Computed values

hcp Ni (P63/mmc), (10-10) surface, 6.5 Å film by GGA-PBE => net magnetic moment μ 0.67 μB per atom
RbNa3Li4O4 (Pm, #6) by SevenNet-0 (machine-learned potential) => atomic volume 13.7 Å³ per atom
MnP-type NiSi (Pnma), (001) surface, 10.9 Å film by DFT-LDA => mean distance to the closest neighbouring atom 2.243 Å, slab thickness between the outermost nuclei 9.501 Å, smallest interatomic separation 2.214 Å
NbSi2, (0001) film, about 9 Å thick, with V for the outermost Nb by r2SCAN meta-GGA => WF 4.13 eV
TiNbN2 (I41/amd), (001) surface, 6.4 Å film by optB86b-vdW (remark: doubtful) => WF 3.13 eV
V2ZnAl (P4/mmm, #123) by CHGNet 0.3.0 (machine-learned potential) => atomic volume 14.1 Å³ per atom
CdS (P63mc, #186), S-site I (site 2 of 4), 1 in 24 by GGA-PBE => substitutional energy 1.05 eV
Na4AgCl5 (Immm), (100) surface, 6.0 Å film by PET-OMat-S (machine-learned potential) => surface energy σ 0.32 J m⁻²
Ga2GeTe (R3m, #160) by DFT-LDA => atomic volume 25.5 Å³ per atom
Al4AsSb3(010) surface (Cm, #8), 4.3 Å film by SevenNet-0 (machine-learned potential) => surface energy σ 0.37 J m⁻²
Hg2STe(11-20) surface (R3m, #160), 8.8 Å film by r2SCAN meta-GGA => ionization energy 5.39 eV
TaNb (Pm-3m, #221) by GGA-PBEsol => atomic volume 17.6 Å³ per atom
wurtzite CdTe (P63mc), (10-10) surface, 16.2 Å film by HSE06 hybrid DFT => theoretical Eg 1.83 eV [measured: CdTe (P63mc): band gap = 1.47 eV (film, UV-Vis absorption)]
Sc2SeTe2, sheet by GGA-PBE (remark: doubtful) => electron affinity (EA) 4.70 eV
LaYO3 (P-3m1), P substituting for O (next to 4 Y), 1 in 18 by MACE-MPA-0 (machine-learned potential) => substitutional energy 6.02 eV
SrZnAlSi2 (P3m1, #156) by GGA-PBE => second-order elastic constant C33 91.44 GPa, second-order elastic constant C44 26.27 GPa, Poisson's ratio (Voigt–Reuss–Hill average) 0.296, polycrystalline P-wave velocity 5.075 km/s, speed of sound (shear waves, polycrystal) 2.732 km/s, Debye temperature from elastic wave velocities 321.2 K